First-principles data

Within r²SCAN, Hf2PtGe [P21/m] is found to have a lattice parameter along the a axis of 5.406 Å, a cell parameter along the b axis of 3.844 Å, a cell parameter along the c axis of 7.716 Å, a D_calc of 13.72 g/cm3, an average nearest-neighbor distance ⟨d_NN⟩ of 2.666 Å and a ∠(a, c) of the conventional cell of 109.4 °. MgSc2SnO6 [P-3m1] was studied in HSE06+D3, where its energy at which optical absorption first reaches 10 per micrometre equals 5.093 eV, its reflectance (589 nm) equals 10.04 %, its index of refraction at 589 nm equals 1.927, its optical constant k at λ = 589 nm equals 0.013, its index of refraction at 193 nm equals 2.186 and its optical constant k at λ = 193 nm equals 0.383. Within LDA, FePtF6 [P-31c] ((0001)-layered antiferromagnetic order) (remark: doubtful: it includes the strain energy of another functional's geometry) is found to have a ΔE relative to the FM-initialized calculation of 143.1 meV per Fe atom. Within SCAN+rVV10, Ca2Ir2Al [Immm] (under uniaxial strain of +1.5% in the [001] direction, other dimensions fixed) is found to have a calculated band-gap energy of 0.00 eV. Cd4Zn2S3Te3 [Cm] ((001)-plane biaxial strain: +1%, cell clamped out of plane) was studied in HLE16, where its calculated band-gap energy equals 1.23 eV. Ti8CoPd3 [P4/mmm] (+1% biaxial strain in the (110) plane) was studied in PBEsol, where its calculated band-gap energy equals 0.00 eV. Within HSE06, MgCdZn4S6 [Cm] is found to have a calculated band-gap energy of 3.26 eV. TiAgAl [P63/mmc] was studied in PBEsol, where its lowest ω_opt(Γ) (< 0 if imaginary) equals 85.03 cm⁻¹. LuOBiS2 [P4/nmm] was studied in HSE06+D3(BJ), where its calculated lowest direct band-gap energy E_dir equals 1.164 eV. Within r²SCAN, In7P3AsSb3 [Imm2] (remark: doubtful: it includes the strain energy of another functional's geometry) is found to have an E_form of -0.03 eV atom⁻¹. Within rSCAN, Ti5Si [R32] (external pressure of 2.5 GPa) is found to have a calculated band-gap energy of 0.00 eV. Within r²SCAN, Sr5Bi2OTe [P4/mmm] (at 1.5 GPa) is found to have a calculated band-gap energy of 1.11 eV. Within AM05, wurtzite HgTe [P63mc] is found to have a polycrystalline shear modulus in the Voigt-Reuss-Hill approximation of 13.46 GPa, a Hill Young's modulus E_H of 36.38 GPa, an elastic tensor component C11 of 60.63 GPa, an elastic tensor component C12 of 34.85 GPa, an elastic tensor component C13 of 26.36 GPa and an elastic tensor component C33 of 70.94 GPa. In experiments on HgTe (F-43m), the shear modulus is 14.7 GPa and the Young's modulus is 39.4 GPa (290 K, Hill average from single-crystal stiffnesses). Within HSE06+D3, COS [R3m] (remark: without LO-TO splitting) is found to have an ω_max(Γ) of 2102 cm⁻¹. Experimentally, COS (R3m) has a highest zone-centre phonon of 2004 cm⁻¹ (film, 65 K, infrared transmission at normal incidence). Within vdW-DF3-opt1, Se2Cl [C2/m] is found to have a bulk elastic modulus of 26 GPa. Within HSE06, rock salt NpS ((001)-plane biaxial strain: +2.4%, cell clamped out of plane) (remark: doubtful: the cells may be in different spin or electronic states, so their differences needn't come from the stated change) is found to have a DOS near E_F (about ±0.2 eV) of 0.449 states/eV per atom, a spin polarization near the Fermi level of 15.15 %, a maximum site-projected spin moment of 3.672 Bohr magnetons, a strain energy per atom of -189.6 meV/atom and an average of the two in-plane principal stresses (tension taken as positive) of 0.567 GPa. Experimentally, unstrained NpS (Fm-3m) has an ordered moment of 0.9 μB (for Np, 4.2 K).